hybrid DFT (HSE06) gives tetragonal SrNbNO2 (space group No. 108) (-0.5% uniaxial strain along [110]) a cell volume per atom of 13.3 Å³ per atom.

DFT (LDA) predicts that CsIrS2 (space group P-3m1) has a cell volume per atom of 21.5 Å³ per atom.

MACE-MPA-0 (machine-learned potential) predicts that AgNaCdSiS4 (space group I-4) has a cell volume per atom of 24.0 Å³ per atom.

HSE12 gives tetragonal TaCuZn2 (space group No. 99) a cell volume per atom of 14.6 Å³ per atom.

DFT (r2SCAN) gives cubic HfTa3C4 (space group No. 221) a cell volume per atom of 11.4 Å³ per atom.

PET-MAD-S 1.6 (machine-learned potential) gives rhombohedral Mg2IrCu3 (space group No. 166) a cell volume per atom of 14.4 Å³ per atom.

GFN1-xTB (tight binding) predicts that tetragonal Si3Ge2Sn (space group No. 119) (-2.4% uniaxial strain along [001]) has a cell volume per atom of 23.9 Å³ per atom.

DFT (PBEsol) gives chalcopyrite silver aluminum sulfide (-1.2% biaxial strain in the (110) plane) a cell volume per atom of 20.4 Å³ per atom. Experimentally, unstrained AgAlS2 (I-42d) has a volume of 20.80 Å³/atom (diffraction).

PET-OMAD-S (machine-learned potential) predicts that monoclinic YO2 (space group No. 12) has a cell volume per atom of 12.6 Å³ per atom. When YO2 (P21/c) is measured, the volume is 17.16 Å³/atom (diffraction).

DFT (PBEsol) gives rhombohedral Sc2AuAl3 (space group No. 166) a cell volume per atom of 17.6 Å³ per atom.

DFT (LDA) predicts that rock-salt thallium bromide has a cell volume per atom of 33.1 Å³ per atom. Experiment gives TlBr (Pm-3m) a volume of 31.52 Å³/atom (diffraction).

HISS predicts that tetragonal CdSc2ZrO (space group No. 123) has a cell volume per atom of 17.4 Å³ per atom.

DFT (r2SCAN) gives monoclinic In3GaNP2As (space group No. 6) a cell volume per atom of 22.0 Å³ per atom.

hybrid DFT (HSE06) gives cubic ordered Ba0.5Sr0.5TiO3 (space group No. 225) a cell volume per atom of 12.2 Å³ per atom.

OFR2 gives trigonal Ti3VAl2C2 (space group No. 156) a cell volume per atom of 13.2 Å³ per atom.

DFT (r2SCAN) predicts that IrAgCu2 (space group P4/mmm) (at 10 GPa) has a cell volume per atom of 13.0 Å³ per atom.